{"formula": "monoclinic CsCuPSe3", "sg": "P21/c", "xc": "HSE06", "theoretical least direct gap [eV]": 2.48, "theoretical band gap with spin-orbit coupling [eV]": 2.32, "observed": "band gap = 2.44 eV (powder, 295 K, diffuse reflectance)"}
{"formula": "rhombohedral Cr4Cu2MgS8", "sg": "R-3m", "xc": "r2SCAN", "other spins edge below the valence band top [eV]": 0.07, "other spins edge above the conduction band bottom [eV]": 0.28}
{"formula": "orthorhombic CuInNi2", "sg": "Pmmn", "xc": "r2SCAN", "interband ε2 (3 eV)": 9.7, "interband ε2 (5 eV)": 7.8}
{"formula": "monoclinic AgInMg2S4", "sg": "Cm", "xc": "r2SCAN", "bulk over shear modulus": 3.21, "longitudinal sound speed [km/s]": 4.72, "transverse sound speed [km/s]": 2.21, "mean sound speed [km/s]": 2.49, "Debye temperature [K]": 259, "minimum lattice thermal conductivity [W/(m K)]": 0.62}
{"formula": "rhombohedral S8TaTi3", "sg": "R-3m", "xc": "r2SCAN+rVV10", "permittivity at 633 nm (ε1)": 5.4, "permittivity at 633 nm (ε2)": 17}
{"formula": "monoclinic AuGeO6Te", "sg": "C2/c", "xc": "r2SCAN", "bulk modulus [GPa]": 114}
{"formula": "Ti2O", "sg": "Pnnm", "xc": "r2SCAN", "mean Bader basin volume (Ti) [Å³]": 13.2, "mean Bader basin volume (O) [Å³]": 9.8}
{"formula": "triclinic Ni(UO2)2(PO4)2·12H2O", "sg": "P-1", "xc": "r2SCAN+U+rVV10", "electron density of states mass [m_e]": 35, "effective density of conduction states at 300 K [per cm³]": 5.2e+21, "distance to the next conduction band of its spin [eV]": 0.00, "distance to the conduction bottom of the other spin [eV]": 0.00, "hole density of states mass [m_e]": 12, "effective density of valence states at 300 K [per cm³]": 1.1e+21}